DFT results

Within HSE06, Pt2Co3 (space group R-3m) is found to have an atomic volume of 13.7 Å3/atom. Within SCAN, Cd2SnPbBi4 (space group I-4) (remark: doubtful: it includes the strain energy of another functional's geometry) is found to have a formation energy of 0.05 eV/atom. Cs2LiAlCl6 (space group P-3m1) was studied in PET-OMat-S (machine-learned potential), where its isotropic shear modulus μ (Hill approximation) equals 5.56 GPa, its Hill-averaged Young's modulus equals 14.38 GPa, its elastic stiffness c11 equals 22.48 GPa, its elastic stiffness c12 equals 8.00 GPa, its elastic stiffness c13 equals 1.97 GPa and its elastic stiffness c33 equals 35.75 GPa. Within r2SCAN, FrRb2TaO4 (space group I-42m) (+2% biaxial (001) strain at constant perpendicular cell length) (remark: without LO-TO splitting) is found to have a maximum zone-center phonon frequency (no LO-TO splitting) of 823 cm-1. MnP-type NiSi (space group Pnma) was studied in HSEsol, where its calculated energy gap equals 0.00 eV. When it is measured, the band gap is 0 eV (a metal, no gap). Within r2SCAN, Ir2PtZn4 (space group Cmmm) is found to have a formation energy of -0.33 eV/atom. Hf2ZrTiO8 (space group Cmm2) (-1.2% isotropic strain within the (001) plane) was studied in r2SCAN, where its lattice constant a equals 6.673 Å, its b lattice parameter equals 6.695 Å, its unit-cell parameter c equals 6.387 Å, its mass density equals 7.264 g/cm^3, its mean nearest-neighbour distance equals 2.009 Å and its shortest Hf–X distance (X in the first shell) equals 2.041 Å. YSc4GaN6 (space group P-3m1) was studied in PBEsol, where its compression modulus equals 204 GPa. Ti6Rh2MnCo3 (space group I4mm) was studied in r2SCAN (remark: doubtful), where its atomic volume equals 13.7 Å3/atom. Within r2SCAN, RuIr3 (space group Fmmm) is found to have an atomic volume of 14.0 Å3/atom. Hg2GaAl (space group C2/m) was studied in HSE03 (remark: doubtful), where its mean Fermi velocity ⟨v_F⟩ equals 12.21 10⁵ m/s. ZnPbBi2 (space group I-42d) was studied in PBEsol, where its elastic stiffness c33 equals 49.80 GPa, its elastic stiffness c44 equals 16.71 GPa, its ν (Hill average) equals 0.351, its speed of sound (longitudinal, polycrystalline) equals 2.582 km s⁻¹, its polycrystalline shear wave velocity equals 1.237 km s⁻¹ and its Debye temperature Θ_D from the average sound velocity equals 126.1 K. Sc2YAl2N5 (space group R3m) (-1.5% isotropic strain within the (0001) plane) was studied in r2SCAN, where its frequency of the lowest Γ-point optical mode (negative values denote imaginary frequencies) equals 114.2 cm-1. ZrTeHI (space group R3m) was studied in LDA, where its elastic stiffness c33 equals 41.94 GPa, its elastic stiffness c44 equals 11.33 GPa and its ν (Hill average) equals 0.235. Ba2TlTaO6 (space group Fm-3m) was studied in r2SCAN (remark: without LO-TO splitting), where its maximum zone-center phonon frequency (no LO-TO splitting) equals 811 cm-1. Within r²SCAN+SOC, Au2Al (space group C2/m) is found to have an electronic density of states near the Fermi level (within about 0.2 eV) of 0.235 states/eV per atom. Within HSE06, Y6Pt3Al2Ga (space group C2) is found to have a calculated energy gap of 0.00 eV. Rh2Co3 (space group I4/mmm) was studied in PBEsol, where its lattice constant a equals 2.597 Å, its unit-cell parameter c equals 17.45 Å, its mass density equals 10.80 g/cm^3, its mean nearest-neighbour distance equals 2.487 Å and its mean interatomic distance between rhodium and its 12 nearest neighbouring atoms equals 2.612 Å. Within PBEsol, GeSi2 (space group I-4m2) (+2.4% uniaxial strain along [001]) is found to have a strain energy per atom of 4.238 meV per atom and a uniaxial normal stress (compression negative) of 2.774 GPa. Within CAM-B3LYP, PbYAgS2Se (space group Cmcm) is found to have a calculated lowest direct bandgap of 5.021 eV. Within HSE06, In2Ga2P3As (space group P-4m2) (remark: without LO-TO splitting) is found to have a maximum zone-center phonon frequency (no LO-TO splitting) of 359 cm-1. Within rigid-ion Morse (force field), Mg3ZnGe2O8 (space group Cm) is found to have a highest Gamma-point phonon wavenumber of the calculated cell of 829.2 cm-1. α-YC2 (-1% isotropic strain within the (001) plane) was studied in PBEsol (remark: without LO-TO splitting), where its maximum zone-center phonon frequency (no LO-TO splitting) equals 1642 cm-1. Within evGW@r²SCAN, AlNbO4 (space group Pnc2) is found to have a calculated energy gap of 5.76 eV. MgHg4Se4Te (space group I-4m2) (+2.4% isotropic strain within the (001) plane) was studied in PET-OMat-S (machine-learned potential), where its frequency of the lowest Γ-point optical mode (negative values denote imaginary frequencies) equals 20.70 cm-1. Within MACE-MPA-0 (machine-learned potential), K2BaPtO4 (space group I-4m2) is found to have a formation energy of -1.58 eV/atom. Cd2B (space group P-3m1) was studied in PBEsol, where its frequency of the lowest Γ-point optical mode (negative values denote imaginary frequencies) equals 34.10 cm-1. Within PET-MAD-S 1.6 (machine-learned potential), AlIn3P3Sb (space group Pm) (+2.4% axial strain in the [100] direction) (remark: without LO-TO splitting) is found to have a maximum zone-center phonon frequency (no LO-TO splitting) of 407 cm-1. Ba2AlAsO6 (space group Fm-3m) was studied in SevenNet-0 (machine-learned potential), where its isotropic shear modulus μ (Hill approximation) equals 45.91 GPa, its Hill-averaged Young's modulus equals 125.5 GPa, its elastic stiffness c11 equals 163.5 GPa, its elastic stiffness c12 equals 153.8 GPa, its elastic stiffness c44 equals 130.6 GPa and its ν (Hill average) equals 0.367. Within HSE06, Mg2AsP7 (space group P1) (-2% isotropic strain within the (001) plane) (remark: without LO-TO splitting) is found to have a maximum zone-center phonon frequency (no LO-TO splitting) of 503 cm-1. Within LDA, In7P5As2 (space group R3m) (remark: doubtful: it includes the strain energy of another functional's geometry) is found to have a formation energy of -0.20 eV/atom. BeZn3Se4 (space group P-43m) was studied in TASK, where its calculated energy gap equals 3.50 eV.